Computed values

Calculations on Na2EuO3 (space group C2/c, No. 15) with r²SCAN yield an atomic volume of 13.8 Å3/atom.
Calculations on LaAuCd (space group P-62m, No. 189) with r²SCAN yield an atomic volume of 25.2 Å3/atom. When it is measured, the volume is 24.74 Å³/atom (diffraction).
Calculations on Co5In (space group Cmmm, No. 65) with r²SCAN yield an atomic volume of 12.6 Å3/atom.
Calculations on Fr3CuCl5 (space group I4/mcm, No. 140) with r2SCAN+rVV10 yield an atomic volume of 34.1 Å3/atom.
Calculations on CaPdAl (space group Pbcm, No. 57) with r²SCAN yield an atomic volume of 20.9 Å3/atom.
With r2SCAN+rVV10, we obtain for NaRuBr6 (space group P4_2/m, No. 84) an atomic volume of 28.5 Å3/atom.
Calculations on Ag2Zn5Ga5 (space group C2/m, No. 12) with r²SCAN yield an atomic volume of 16.7 Å3/atom.
Calculations on As (arsenic) (space group Pm-3m, No. 221) with r²SCAN yield an atomic volume of 19.8 Å3/atom. As measured, As (R-3m) has a volume of 21.53 Å³/atom (diffraction).
With r2SCAN+rVV10, we obtain for PtC10N2H8Br2Cl2 (space group P-1) an atomic volume of 12.7 Å3/atom. Experiment gives PtC10N2H8Br2Cl2 (P-1) a volume of 13.07 Å³/atom (150 K, diffraction).
Calculations on CdMnInCl5 (space group C2/c, No. 15) with r2SCAN+U+rVV10 yield an atomic volume of 27.4 Å3/atom.
With r²SCAN, we obtain for Ni2IrPt (space group R-3m, No. 166) an atomic volume of 13.0 Å3/atom.
Calculations on VIr (space group Cmcm, No. 63) with r²SCAN yield an atomic volume of 13.7 Å3/atom. As measured, VIr (P4/mmm) has a volume of 13.79 Å³/atom (diffraction).
With r²SCAN, we obtain for TlAlP2S7 (space group C2, No. 5) an atomic volume of 23.8 Å3/atom.
Calculations on NaInPaBr6 (space group P-31c) with r2SCAN+rVV10 yield an atomic volume of 35.7 Å3/atom.
With r2SCAN+rVV10, we obtain for Rb2CdBr2Cl2 (space group I4/mmm, No. 139) an atomic volume of 32.4 Å3/atom.
With r²SCAN, we obtain for NbNi6In (space group P4/mmm) an atomic volume of 12.3 Å3/atom.